Within PBEsol, ordered HgSe0.5Te0.5 (space group R3m) (cell parameters taken from Cd2SeTe) (remark: without LO-TO splitting) is found to have a top zone-centre optical mode of 166 cm⁻¹.

Within r2SCAN, ordered Sn0.25Ge0.75 (space group P6_3mc) (biaxially strained by -0.5% in the (0001) plane) (remark: without LO-TO splitting) is found to have a top zone-centre optical mode of 269 cm⁻¹.

Within PET-OMAD-S (machine-learned potential), Mg2PbSSe2 (space group P-3m1) (remark: without LO-TO splitting) is found to have a top zone-centre optical mode of 303 cm⁻¹.

Within PET-OMAD-S (machine-learned potential), Y3In2BN6 (space group P4mm) (remark: without LO-TO splitting) is found to have a top zone-centre optical mode of 1086 cm⁻¹.

Ga2AlP2As (space group Imm2) was studied in PET-OMAD-S (machine-learned potential) (remark: without LO-TO splitting), where its top zone-centre optical mode equals 419 cm⁻¹.

Sr3AlNbO7 (space group I4mm) was studied in SevenNet-l3i5 (machine-learned potential) (remark: without LO-TO splitting), where its top zone-centre optical mode equals 706 cm⁻¹.

B1 LaAs (+1% [110] uniaxial strain) was studied in optB88-vdW (remark: without LO-TO splitting), where its top zone-centre optical mode equals 132 cm⁻¹.

h-MgO (biaxially strained by -2.4% in the (11-20) plane) was studied in PBEsol (remark: without LO-TO splitting), where its top zone-centre optical mode equals 584 cm⁻¹. As measured, unstrained MgO (rocksalt, Fm-3m) has a highest zone-centre phonon of 401 cm⁻¹ (powder, IR absorption).

Within r2SCAN, ordered Ge0.5Sn0.5O2 (space group P2_1/c) (biaxially strained by +1.6% in the (001) plane) (remark: without LO-TO splitting) is found to have a top zone-centre optical mode of 776 cm⁻¹.

Sr2NaSiBr (space group P4mm) was studied in PET-MAD-S 1.6 (machine-learned potential) (remark: without LO-TO splitting), where its top zone-centre optical mode equals 257 cm⁻¹.

Al3SbAs2 (space group P3m1) was studied in PET-OMAD-S (machine-learned potential) (remark: without LO-TO splitting), where its top zone-centre optical mode equals 354 cm⁻¹.

CsGeFI2 (space group P4/mmm) was studied in PBEsol (remark: without LO-TO splitting), where its top zone-centre optical mode equals 132 cm⁻¹.

Within PBEsol, a 2D slab of vanadium telluride (VTe2) (remark: without LO-TO splitting) is found to have a top zone-centre optical mode of 302 cm⁻¹.

Within SevenNet-0 (machine-learned potential), ordered CsI0.5Br0.5 (space group Fm-3m) (+1.6% biaxial (001) strain at constant perpendicular cell length) (remark: without LO-TO splitting) is found to have a top zone-centre optical mode of 55 cm⁻¹.

CdZnTe2 (space group P3m1) was studied in r2SCAN (remark: without LO-TO splitting), where its top zone-centre optical mode equals 171 cm⁻¹.

Within PBE, orthorhombic FeS2 (-1.6% [001] uniaxial strain) (remark: without LO-TO splitting) is found to have a top zone-centre optical mode of 465 cm⁻¹. Measurements on unstrained FeS2 (Pnnm) find a highest zone-centre phonon of 455 cm⁻¹ (Raman scattering).

A 2D slab of zirconium sulfide (ZrS2) (uniaxial strain of +1.2% in the sheet plane, transverse to the shortest primitive vector) was studied in PBEsol (remark: without LO-TO splitting), where its top zone-centre optical mode equals 339 cm⁻¹.

cubic GaP (biaxially strained by -1% in the (110) plane) was studied in GFN1-xTB (tight binding) (remark: without LO-TO splitting), where its top zone-centre optical mode equals 312 cm⁻¹. In experiments on unstrained GaP (zincblende, F-43m), the highest zone-centre phonon is 365 cm⁻¹ (quoted experimental phonon frequency).

Within CHGNet 0.3.0 (machine-learned potential), fluorite-type CoSi2 (space group Fm-3m) (-1.2% [111] uniaxial strain) (remark: without LO-TO splitting) is found to have a top zone-centre optical mode of 233 cm⁻¹.

Within AM05, magnesium tin nitride (MgSnN2) (space group R3m) (remark: without LO-TO splitting) is found to have a top zone-centre optical mode of 654 cm⁻¹.

Within PBE+D3(BJ), MoSSe (space group P6_3mc) (biaxially strained by +2.25% in the (0001) plane) (remark: without LO-TO splitting) is found to have a top zone-centre optical mode of 428 cm⁻¹. In the lab, MoSSe (Janus 2H-type monolayer, P3m1) shows a highest zone-centre phonon of 444 cm⁻¹ (monolayer, 10 K, Raman).

Within r2SCAN, Ge5C3 (space group P-43m) (+2% [001] uniaxial strain) (remark: without LO-TO splitting) is found to have a top zone-centre optical mode of 610 cm⁻¹.

Within PET-MAD-S 1.6 (machine-learned potential), Ag5CuIn2 (space group Pm) (remark: without LO-TO splitting) is found to have a top zone-centre optical mode of 167 cm⁻¹.

Within LDA, magnesium copper oxide (MgCuO2) (space group P-6m2) (remark: doubtful; without LO-TO splitting) is found to have a top zone-centre optical mode of 555 cm⁻¹.

ordered Cd0.8Hg0.2S (space group R3m) was studied in PET-OMat-S (machine-learned potential) (remark: without LO-TO splitting), where its top zone-centre optical mode equals 280 cm⁻¹.

Ba2MnFeO6 (space group P4/mmm) was studied in PET-OMat-S (machine-learned potential) (remark: without LO-TO splitting), where its top zone-centre optical mode equals 425 cm⁻¹.

the Ti-Nb-Mo compound TiNbMo2 (space group Imm2) was studied in PET-OMat-S (machine-learned potential) (remark: without LO-TO splitting), where its top zone-centre optical mode equals 248 cm⁻¹.

Within SevenNet-l3i5 (machine-learned potential), copper tungsten oxide (Cu2WO4) (space group Fd-3m) (remark: without LO-TO splitting) is found to have a top zone-centre optical mode of 824 cm⁻¹.

Sn3Pb3STe5 (space group Pmmm) was studied in PET-OMAD-S (machine-learned potential) (remark: without LO-TO splitting), where its top zone-centre optical mode equals 139 cm⁻¹.

Within r2SCAN, barium zinc fluoride (BaZnF4) (space group Cmc2_1) (uniaxial ε_[100] = +1%, ε⊥ = 0) (remark: without LO-TO splitting) is found to have a top zone-centre optical mode of 485 cm⁻¹.

SnSiN2O (space group Cc) was studied in SevenNet-0+D3(BJ) (machine-learned potential) (remark: without LO-TO splitting), where its top zone-centre optical mode equals 943 cm⁻¹.

ThZn2 (space group P6/mmm) (+3.6% shear strain between [1-100] and [11-20]) was studied in r2SCAN (remark: without LO-TO splitting), where its top zone-centre optical mode equals 202 cm⁻¹.